Computed values

Al6Li5H4 in R-3m / r2SCAN+rVV10 / volume 11.8 Å3/atom
NiZr2As2 in P-6m2 / GGA-PBEsol / volume 17.6 Å3/atom
GaY3C in Pm-3m / r²SCAN / volume 22.9 Å3/atom
Mg7Sr2As6 in P2/m / r2SCAN+rVV10 / volume 24.4 Å3/atom
ScZrCN in P4/nmm / r²SCAN / volume 12.3 Å3/atom
B2 CdAg / r²SCAN / volume 18.7 Å3/atom; vs experiment: volume 18.46 Å³/atom (diffraction)
GaBiNa4O6 in C2 / HSE / volume 11.8 Å3/atom
K7O2Br3 in I4/mmm / vdW-DF-cx / volume 29.8 Å3/atom
Ag4Sr3I in R-3m / r2SCAN+rVV10 / volume 30.2 Å3/atom
NH4Br phase IV / r2SCAN+rVV10 / volume 10.6 Å3/atom; vs experiment: volume 10.67 Å³/atom (diffraction)
CaNaBO3 in P-62m / r²SCAN / volume 12.5 Å3/atom
RbCs2SbO3 in P213 / r²SCAN / volume 26.4 Å3/atom
K2Zn3SiAs4 in C222 / r²SCAN / volume 23.4 Å3/atom
FeSrAsH in P4/nmm / r²SCAN / volume 18.1 Å3/atom
Sc2BiO2 in I4/mmm / r2SCAN+rVV10 / volume 16.9 Å3/atom
AcNaS2 in R-3m, non-spin-polarized / r²SCAN / volume 28.1 Å3/atom
Rh3Ce4 in I-43d / r²SCAN / volume 24.1 Å3/atom
ScOCl in Pmmn / r²SCAN / volume 19.3 Å3/atom
ScTlSe2 in P63/mmc / r2SCAN+rVV10 / volume 25.9 Å3/atom
KSbO3 in Pm-3m / r2SCAN+rVV10 / volume 12.4 Å3/atom; vs experiment: KSbO3 (R-3): volume 15.11 Å³/atom (diffraction)
ZrNbSe in P4/nmm / r²SCAN / volume 20.8 Å3/atom
Li3BiSe2Br2 in R-3m / r2SCAN+D4 / volume 22.5 Å3/atom
Tl3Th in Pm-3m / r²SCAN / volume 27.7 Å3/atom
VCuRb2S4 in Fddd / r2SCAN+rVV10 / volume 25.9 Å3/atom; vs experiment: volume 26.55 Å³/atom (293 K, diffraction)
In3LiBr6 in P21/c / r2SCAN+rVV10 / volume 29.1 Å3/atom
CsRb2TaO8 in I-42m / r²SCAN / volume 17.7 Å3/atom
NiAlSi2 in P3m1 / r2SCAN+rVV10 / volume 15.3 Å3/atom
KLuS2 in R-3m / r2SCAN+rVV10 / volume 24.3 Å3/atom; vs experiment: volume 24.61 Å³/atom (301 K, diffraction)
Nb2CS in P-6m2 / r²SCAN / volume 13.5 Å3/atom
Ni3RbSe4 in P6/mmm / r²SCAN / volume 25.5 Å3/atom
Ga2MgI4 in C2/m / r2SCAN+rVV10 / volume 33.5 Å3/atom
Y2SiI in P-3m1 / r²SCAN / volume 29.4 Å3/atom